First-principles data

CrAu$_{4}$ [I4/m], spins 120° spiral; HSE06; DOS near E$_{F}$ (about ±0.4 eV): 0.271 states/eV per atom; largest atomic spin magnetic moment: 3.907 Bohr magnetons; magnetic energy difference ΔE vs. the FM-start calculation: -41.35 meV per Cr atom [experimental value: CrAu4 (Au4X structure, I4/m): ordered moment 3.2 μB (for Cr, literature magnetic measurement)]
Zr$_{4}$NiPt$_{3}$Ge$_{4}$ [Pm], -1.5% uniaxial strain along [010]; r2SCAN; DOS near E$_{F}$ (about ±0.4 eV): 0.275 states/eV per atom; E(ε) − E(0): 2.390 meV per atom; uniaxial stress (tension positive): -2.909 GPa